crystal	space group	case	functional	remark	result	experimental value
Hg2STe3Zn2	Pm	at 4 gigapascals	HSEsol	-	calculated minimum direct band gap 0.185 eV	-
Na2Ga2S3Se	C2	-	DFT-PBEsol	-	lowest optical phonon frequency at Γ (imaginary shown as negative) 70.88 cm-1; mean clamped-ion dielectric constant 4.959; n_avg (long-wavelength limit, mean over directions) 2.227	-
LaPtSn3	I4mm	-	DFT-PBEsol	-	density of states within about 0.2 eV of the Fermi energy 0.304 states/eV per atom	-
cadmium monosulfide	P63mc	-	MACE-MPA-0 (machine-learned potential)	-	lowest optical phonon frequency at Γ (imaginary shown as negative) 18.48 cm-1	-
Ga4In2La2PdPt	C222	-	DFT (r2SCAN)	-	volume 21.0 Å^3/atom	-
dinickel orthosilicate	Fd-3m	(110) in-plane biaxial strain of -0.8%	SevenNet-0 (machine-learned potential)	-	lowest optical phonon frequency at Γ (imaginary shown as negative) 117.2 cm-1	-
AgRbTe	P-6m2	-	DFT-PBEsol	-	bulk modulus K 27 GPa	-
TiRuAl2	F-43m	+2.4% biaxial strain in the (001) plane	hybrid DFT (HSE06)	-	calculated minimum direct band gap 0.985 eV	-
IrKTe2	P-3m1	-	DFT (r2SCAN)	-	mass density 7.154 g cm⁻³; average nearest-neighbor distance 2.900 angstrom; unit cell dimension a 4.110 angstrom; c lattice constant 7.720 angstrom; average distance from the Te site to its 3 nearest neighbors 2.700 angstrom	-
cobalt digermanide	Cmce	(001) in-plane biaxial strain of -1.5%	DFT (r2SCAN)	-	density of states within about 0.4 eV of the Fermi energy 0.378 states/eV per atom; strain energy 6.067 meV atom⁻¹; average of the two in-plane principal stresses (tension taken as positive) -4.661 GPa	-
CsF6LiPb	P312	-	r2SCAN+rVV10	-	enthalpy of formation -2.64 eV atom⁻¹	-
AgGaIrTi	F-43m	-	MACE-MPA-0 (machine-learned potential)	without LO-TO splitting	highest phonon wavenumber at q = 0 (without LO–TO splitting) 200 cm-1	-
yttrium indate	Pnma	(001) in-plane biaxial strain of -1.5%	CHGNet 0.3.0+D3(BJ) (machine-learned potential)	-	volume 12.9 Å^3/atom	unstrained YInO3 (P63cm): volume = 13.86 Å³/atom (diffraction)
CdMgTe4Zn2	Amm2	-	DFT (LDA)	-	volume 30.3 Å^3/atom	-
La3RuZn2	P4/mmm	-	TPSS	-	enthalpy of formation -0.19 eV atom⁻¹	-
Ti2MoGe2Si4	C222	-	MACE-MPA-0 (machine-learned potential)	-	enthalpy of formation -0.46 eV atom⁻¹	-
F6GaSc	Fm-3m	-	DFT (LDA)	-	enthalpy of formation -3.49 eV atom⁻¹	-
CNiV	P-62m	-	SevenNet-l3i5 (machine-learned potential)	doubtful: it relaxed to a cell whose proportions differ from the given one's by over 8%; without LO-TO splitting	highest phonon wavenumber at q = 0 (without LO–TO splitting) 439 cm-1	-
Fe4Ga3	I4/mmm	on the lattice of Fe4Al3	DFT (r2SCAN)	without LO-TO splitting	highest phonon wavenumber at q = 0 (without LO–TO splitting) 275 cm-1	-
Au2BaSe2SiTe2	C2	-	DFT (LDA)	doubtful: it relaxed to a cell whose proportions differ from the given one's by over 8%	mh* (harmonic average over directions) 0.414 m₀	-
AgAlO2	P63/mmc	-	DFT (LDA)	-	volume 10.6 Å^3/atom	volume = 11.09 Å³/atom (diffraction)
molybdenum	R-3m	-	HISS	-	density of states within about 0.2 eV of the Fermi energy 0.824 states/eV per atom; average Fermi velocity 6.064 10⁵ m/s	-
Ag6As2O6SeS	R3	-	DFT (r2SCAN)	-	enthalpy of formation -0.39 eV atom⁻¹	-
BeCu2S4Sn	I-4	-	hybrid DFT (HSE06)	-	max. Γ phonon freq. (computed cell) 517.6 cm-1	-
BaFLaS2	P4/nmm	-	revPBE0	-	volume 26.7 Å^3/atom	-
lutetium digermanate	C2/m	-	DD-r2SCANH	-	calculated band gap 7.33 eV	-
ZrPt2Ag	P4/mmm	-	DFT (LDA)	-	density of states within about 0.2 eV of the Fermi energy 0.295 states/eV per atom; average Fermi velocity 6.585 10⁵ m/s	-
Ag2AuSn	I-4m2	-	DFT-PBEsol	-	lowest optical phonon frequency at Γ (imaginary shown as negative) 80.02 cm-1; phonon-limited basal-plane resistivity at 300 K 9.075 uOhm cm; ρc (phonon-limited, 300 K) 14.54 uOhm cm; electron-phonon interaction constant lambda 0.326; electron mean free path λ (300 K) 14.53 nm	-
Cs2K3NaH4Br2	Amm2	-	BEEF-vdW	-	volume 34.5 Å^3/atom	-
Au4CaPd2	I4/mmm	-	DFT-PBEsol	without LO-TO splitting	highest phonon wavenumber at q = 0 (without LO–TO splitting) 232 cm-1	-
AlInSi2O7	C2	-	DFT-PBEsol	-	volume 10.7 Å^3/atom	-
B2NbRe	Amm2	-	SOGGA11	-	density of states within about 0.2 eV of the Fermi energy 0.444 states/eV per atom; average Fermi velocity 5.631 10⁵ m/s	-